First-principles data

Experimentally, GeS (Pnma) has a band gap of 1.8 eV (300 K). At the r2SCAN+D4 level, GeS (space group P2_1/c, no. 14) shows a calculated VBM–CBM gap of 1.3 eV.

At the HSE06 hybrid DFT level, Cd2ZnTeO6 (space group P2_1/c, no. 14) shows a calculated VBM–CBM gap of 2.8 eV.

According to HSE06 hybrid DFT, AlHO (space group P2_13, no. 198) has a calculated VBM–CBM gap of 6.8 eV.

In the lab, ZnGa2Se4 (I-4) shows a band gap of 2.2 eV (defect chalcopyrite, 298 K, approximate). At the HSE06 hybrid DFT level, defect chalcopyrite ZnGa2Se4 shows a calculated VBM–CBM gap of 2.6 eV.

At the HSE06 hybrid DFT level, SrOsO5 (space group P2_1/c, no. 14) shows a calculated VBM–CBM gap of 2.6 eV.

At the r2SCAN meta-GGA level, Co5Ir3P4 (space group P-42m) shows a calculated VBM–CBM gap of 0.0 eV.

At the r2SCAN+rVV10 level, Na3TlI4 (space group I4/mmm, no. 139) shows a calculated VBM–CBM gap of 2.6 eV.

According to HSE06 hybrid DFT, TlCuZrSe3 (space group Cmcm) has a calculated VBM–CBM gap of 1.1 eV.

Experiment gives NbRh (P4/mmm) a band gap of 0 eV (L1_0, a metal, no gap). According to r2SCAN meta-GGA, NbRh (space group P4/mmm, no. 123) has a calculated VBM–CBM gap of 0.0 eV.

According to HSE06 hybrid DFT, HgCr2O7 (space group C2, no. 5) has a calculated VBM–CBM gap of 3.0 eV.

At the HSE06 hybrid DFT level, CdAu2I4 (space group I4_1/a, no. 88) shows a calculated VBM–CBM gap of 2.8 eV.

When Ba2CdB6O12 (R-3) is measured, the band gap is 4.59 eV (powder, UV-vis-NIR diffuse reflectance). According to HSE06 hybrid DFT, Ba2CdB6O12 (space group R-3) has a calculated VBM–CBM gap of 6.3 eV.

At the DD-RSH-CAM with spin-orbit coupling level, Na2CdCl4 (space group Pbam, no. 55) shows a calculated VBM–CBM gap of 7.2 eV.

According to HSE06 hybrid DFT, RbPaO3 (space group R-3) has a calculated VBM–CBM gap of 5.5 eV.

According to HSE06 hybrid DFT, Cs2ZnI4 (space group P21/m) has a calculated VBM–CBM gap of 4.2 eV.

According to r2SCAN meta-GGA, Ni3Ga4Ge3 (space group Im-3m, no. 229) has a calculated VBM–CBM gap of 0.0 eV.